formula	symmetry	case	theory	remark	result	measured
PbZnSn₂Se₄	Pmmm, No. 47	-	MACE-MPA-0 (machine-learned potential)	-	minimum optical phonon frequency ω_min at the Γ point (imaginary modes negative) -103.9 cm⁻¹	-
MgZnSi₂Sb₄	I4̄, No. 82	-	PET-MAD-S 1.6 (machine-learned potential)	-	minimum optical phonon frequency ω_min at the Γ point (imaginary modes negative) 57.68 cm⁻¹	-
Fr₃CsPt₂H₄	Amm2, No. 38	ε_biax = +3% in the (100) plane, all other strains zero	hybrid DFT (HSE06)	-	minimum optical phonon frequency ω_min at the Γ point (imaginary modes negative) 12.62 cm⁻¹	-
Mo₂Pt₂Se₇Te	P3m1, No. 156	-	r2SCAN+rVV10	doubtful: a missing or small moment may come from starting with too little spin, or none	minimum optical phonon frequency ω_min at the Γ point (imaginary modes negative) 13.10 cm⁻¹	-
TaAu₂	P6/mmm, No. 191	-	PBEsol+SOC	-	minimum optical phonon frequency ω_min at the Γ point (imaginary modes negative) 45.50 cm⁻¹	-
zirconium monoxide	P4/nmm, No. 129	-	PET-OMat-S (machine-learned potential)	-	minimum optical phonon frequency ω_min at the Γ point (imaginary modes negative) 161.9 cm⁻¹	-
BaMn2Bi2	I4/mmm	at 1.5 GPa	DFT-PBEsol	-	minimum optical phonon frequency ω_min at the Γ point (imaginary modes negative) 45.96 cm⁻¹	-
nitrogen	P4₂/mnm, No. 136	under an applied pressure of 3 GPa	rVV10	-	minimum optical phonon frequency ω_min at the Γ point (imaginary modes negative) 87.40 cm⁻¹	-
MgCd₄O₅	I4/m, No. 87	-2% (100) biaxial strain	SevenNet-0 (machine-learned potential)	-	minimum optical phonon frequency ω_min at the Γ point (imaginary modes negative) 81.62 cm⁻¹	-
YCd2PO6	R-3	-	DFT-PBEsol	-	minimum optical phonon frequency ω_min at the Γ point (imaginary modes negative) 63.44 cm⁻¹; mean electronic dielectric constant ε∞ 4.770; long-wavelength refractive index n∞ averaged over polarisation directions 2.184; birefringence n∥ − n⊥ relative to the optic axis -0.062	-
Sn₂ZnO₃	P2₁/m, No. 11	-	hybrid DFT (HSE06)	-	minimum optical phonon frequency ω_min at the Γ point (imaginary modes negative) -47.28 cm⁻¹	-
rock-salt gallium nitride	-	ε_biax = +4.5% in the (110) plane, all other strains zero	hybrid DFT (HSE06)	-	minimum optical phonon frequency ω_min at the Γ point (imaginary modes negative) -150.3 cm⁻¹	-
NbNi₂	Fd3̄m, No. 227	-	vdW-DF	-	minimum optical phonon frequency ω_min at the Γ point (imaginary modes negative) 38.70 cm⁻¹	-
InAl₄Sb₅	I4̄m2, No. 119	-2.4% (001) biaxial strain	DFT-PBEsol	-	minimum optical phonon frequency ω_min at the Γ point (imaginary modes negative) 36.61 cm⁻¹	-
Y₂Ir₂Cu	Immm, No. 71	uniaxial [010] strain of -1.5%	MACE-MPA-0 (machine-learned potential)	-	minimum optical phonon frequency ω_min at the Γ point (imaginary modes negative) 80.72 cm⁻¹	-
MnCoGa	I4mm	-	DFT (r2SCAN)	-	minimum optical phonon frequency ω_min at the Γ point (imaginary modes negative) 198.6 cm⁻¹	-
LiZn₂ScO₄	I4̄2m, No. 121	-	optB88-vdW	-	minimum optical phonon frequency ω_min at the Γ point (imaginary modes negative) 152.6 cm⁻¹	-
ZnAl2SnN4	I-4	-	DFT-PBEsol	-	minimum optical phonon frequency ω_min at the Γ point (imaginary modes negative) 166.9 cm⁻¹; mean electronic dielectric constant ε∞ 5.833; long-wavelength refractive index n∞ averaged over polarisation directions 2.415; birefringence n∥ − n⊥ relative to the optic axis -0.013	-
HgPtCl6	C2/m	-	rVV10	-	minimum optical phonon frequency ω_min at the Γ point (imaginary modes negative) 43.78 cm⁻¹	-
RbLiZnF₆	P312, No. 149	using the RbLiHgF₆ cell parameters	DFT (r2SCAN)	-	minimum optical phonon frequency ω_min at the Γ point (imaginary modes negative) 55.17 cm⁻¹	-
NiAuIn2	R3m	on the lattice of NiAuAg2	DFT-PBEsol	-	minimum optical phonon frequency ω_min at the Γ point (imaginary modes negative) 40.59 cm⁻¹	-
Ti₂Rh₂SbAs	P4̄m2, No. 115	-	DFT-PBEsol	-	minimum optical phonon frequency ω_min at the Γ point (imaginary modes negative) 116.3 cm⁻¹	-
LiCa₂AgBr₆	R3, No. 146	uniaxial [11̄00] strain of +3%	hybrid DFT (HSE06)	-	minimum optical phonon frequency ω_min at the Γ point (imaginary modes negative) 34.14 cm⁻¹	-
Zr₃Ir₂PdAl₃	P6̄2m, No. 189	-	DFT-PBEsol	-	minimum optical phonon frequency ω_min at the Γ point (imaginary modes negative) 112.7 cm⁻¹; phonon-induced electrical resistivity parallel to the basal plane at 300 K 210.5 μΩ·cm; 300 K lattice-scattering resistivity along c 21.27 μΩ·cm; electron-phonon coupling constant λ 0.541; average distance an electron travels between collisions at 300 K 3.998 nm	-
Mg₂Zn₂Se₃Te	Cm, No. 8	-	DFT-PBEsol	-	minimum optical phonon frequency ω_min at the Γ point (imaginary modes negative) 47.43 cm⁻¹	-
SrAuPtSi₂	I4̄m2, No. 119	-	DFT-PBEsol	-	minimum optical phonon frequency ω_min at the Γ point (imaginary modes negative) 51.34 cm⁻¹; phonon-induced electrical resistivity parallel to the basal plane at 300 K 41.64 μΩ·cm; 300 K lattice-scattering resistivity along c 26.82 μΩ·cm; electron-phonon coupling constant λ 0.834; average distance an electron travels between collisions at 300 K 4.246 nm	-
ScBrI₂	C2/m, No. 12	-	rVV10	-	minimum optical phonon frequency ω_min at the Γ point (imaginary modes negative) 34.05 cm⁻¹	-
NbPt3	Pm-3m	+0.5% biaxial strain in the (001) plane	hybrid DFT (HSE06)	-	minimum optical phonon frequency ω_min at the Γ point (imaginary modes negative) 100.5 cm⁻¹	-
Al3PAs2	Imm2	+3% biaxial strain in the (001) plane	DFT (r2SCAN)	-	minimum optical phonon frequency ω_min at the Γ point (imaginary modes negative) 108.7 cm⁻¹; Tr(κL)/3 at 300 K 49.58 W/m·K; orientation-averaged phonon thermal conductivity at 300 K for isotopically pure material 49.58 W/m·K	-
rhombohedral lanthanum aluminate	R3̄c, No. 167	+2.4% (101̄0) biaxial strain	DFT-PBEsol	-	minimum optical phonon frequency ω_min at the Γ point (imaginary modes negative) 63.49 cm⁻¹; Tr(κL)/3 at 300 K 7.550 W/m·K; orientation-averaged phonon thermal conductivity at 300 K for isotopically pure material 7.555 W/m·K	unstrained LaAlO3 (R-3c): thermal conductivity 11.5 W/(m K) (295 K, dc heated bar)
Mg₄SbPN₆	Cm, No. 8	-	DFT-PBEsol	-	minimum optical phonon frequency ω_min at the Γ point (imaginary modes negative) 175.9 cm⁻¹; mean electronic dielectric constant ε∞ 4.882; long-wavelength refractive index n∞ averaged over polarisation directions 2.209	-
TlInCl2F4	C2/m	-	PET-MAD-S 1.6 (machine-learned potential)	-	minimum optical phonon frequency ω_min at the Γ point (imaginary modes negative) 51.21 cm⁻¹	-